{"compound": "Ga5BN6", "space_group": "R3, no. 146", "method": "mBJ", "electron effective mass [electron masses]": 0.28}
{"compound": "Li2ZnOSe", "space_group": "P4/mmm, no. 123", "method": "GGA-PBE", "remark": "doubtful: the gap is so narrow that the bands may be inverted", "electron effective mass [electron masses]": 0.18}
{"compound": "InAlO3", "space_group": "R3c, no. 161", "method": "GGA-PBEsol", "electron effective mass [electron masses]": 0.29}
{"compound": "In5GaTe2Se4", "system": "freestanding sheet, biaxial in-plane strain ε = +1.5%", "method": "revPBE", "electron effective mass [electron masses]": 0.18}
{"compound": "Ag2YInTe4", "space_group": "I-4, no. 82", "method": "r²SCAN", "remark": "doubtful", "electron effective mass [electron masses]": 0.25}
{"compound": "cubic strontium titanium trioxide", "system": "ε_biax = +1% in the (001) plane", "method": "r²SCAN", "electron effective mass [electron masses]": 0.62, "observed": "SrTiO3 (Pm-3m): electron mass = 1.5 mₑ (a cyclotron mass, at a low temperature, by quantum oscillations, on electron-doped single crystals)"}
{"compound": "CuBiNF", "space_group": "P3m1, no. 156", "method": "rev-vdW-DF2", "electron effective mass [electron masses]": 0.75}
{"compound": "3C-germanium carbide", "system": "ε_biax = +3% in the (001) plane", "method": "GFN1-xTB (tight binding)", "remark": "doubtful", "electron effective mass [electron masses]": 0.31}
{"compound": "In2GaAlO6", "space_group": "R3, no. 146", "system": "ε_biax = +1% in the (11-20) plane", "method": "GGA-PBEsol", "electron effective mass [electron masses]": 0.22}
{"compound": "TiSiC2", "space_group": "P3m1, no. 156", "method": "DFT-LDA", "remark": "doubtful", "electron effective mass [electron masses]": 0.90}
{"compound": "In2Ga3AlP6", "space_group": "Cm, no. 8", "system": "+1.6% biaxial strain parallel to (100), zero out-of-plane strain", "method": "GGA-PBEsol", "electron effective mass [electron masses]": 0.12}
{"compound": "HfSn4S10", "space_group": "P-3m1, no. 164", "method": "GLLB-SC", "electron effective mass [electron masses]": 0.55}
{"compound": "W2Mo2Se7Te", "space_group": "P3m1", "method": "PBE+D3(BJ)", "electron effective mass [electron masses]": 0.55}
{"compound": "Tl2ClI", "space_group": "Amm2, no. 38", "system": "uniaxial strain ∥ [100]: -1.5%", "method": "DFT-LDA", "electron effective mass [electron masses]": 0.32}
{"compound": "zirconium(IV) silicate", "space_group": "P21212, no. 18", "system": "fixed GeSiO4 cell", "method": "r²SCAN+rVV10", "electron effective mass [electron masses]": 0.88}
{"compound": "ScCu3Se3", "space_group": "R-3, no. 148", "system": "at p = 10 GPa", "method": "vdW-DF", "electron effective mass [electron masses]": 0.91}
{"compound": "cadmium dibromide", "system": "freestanding sheet, fixed CdCl2 cell", "method": "rSCAN", "electron effective mass [electron masses]": 0.38}
{"compound": "NbReS4", "system": "sheet, +4.8% biaxial strain in its plane", "method": "GGA-PBE", "electron effective mass [electron masses]": 1.52}
{"compound": "Ca2AlTaO6", "space_group": "P4/mmm, no. 123", "method": "GGA-PBE", "remark": "doubtful", "electron effective mass [electron masses]": 0.41}
{"compound": "ScLuAl2O6", "space_group": "R3, no. 146", "system": "fixed ScGaAl2O6 cell", "method": "GGA-PBE", "electron effective mass [electron masses]": 2.62}
{"compound": "InYO3", "space_group": "P3m1, no. 156", "method": "GGA-PBEsol", "electron effective mass [electron masses]": 0.30}
{"compound": "Pb2HfSnS6", "space_group": "Pmm2, no. 25", "method": "GLLB-SC", "electron effective mass [electron masses]": 1.07}
{"compound": "CsRbSn2Br6", "space_group": "P4/mmm, no. 123", "method": "DFT-LDA", "remark": "doubtful: the gap is so narrow that the bands may be inverted", "electron effective mass [electron masses]": 0.07}
{"compound": "BST 50/50", "space_group": "P4/mmm, no. 123", "system": "ε_biax = +0.75% in the (100) plane", "method": "GGA-PBEsol", "electron effective mass [electron masses]": 0.56}
{"compound": "InGa4AlAs6", "space_group": "R3, no. 146", "method": "GGA-PBEsol", "electron effective mass [electron masses]": 0.03}
{"compound": "ZnSnGe2O4", "space_group": "Cm, no. 8", "method": "rev-vdW-DF2", "electron effective mass [electron masses]": 0.40}
{"compound": "vacancy-ordered double perovskite potassium hexachlorotitanate(IV)", "system": "uniaxial strain ∥ [110]: -1.6%", "method": "GGA-PBEsol", "remark": "doubtful", "electron effective mass [electron masses]": 2.03}
{"compound": "SrCaZr2O6", "space_group": "Imm2, no. 44", "method": "r²SCAN", "electron effective mass [electron masses]": 0.74}
{"compound": "lead(II) zirconate", "space_group": "P4mm, no. 99", "system": "ε_biax = +1% in the (001) plane", "method": "r²SCAN+rVV10", "electron effective mass [electron masses]": 0.33}
{"compound": "indium gallium zinc oxide", "space_group": "R3m, no. 160", "system": "uniaxial strain ∥ [0001]: -1.5%", "method": "GGA-PBEsol", "electron effective mass [electron masses]": 0.19, "observed": "unstrained InGaZnO4 (R-3m): electron mass = 0.2 m_e (Seebeck coefficient against carrier density)"}
{"compound": "Cd5SSe4", "space_group": "R3m, no. 160", "system": "ε_biax = +3% in the (001) plane", "method": "rSCAN", "electron effective mass [electron masses]": 0.10}
{"compound": "Hf2ZrS6", "space_group": "C2/m, no. 12", "system": "ε_biax = -1% in the (001) plane", "method": "DFT-LDA", "remark": "doubtful", "electron effective mass [electron masses]": 0.48}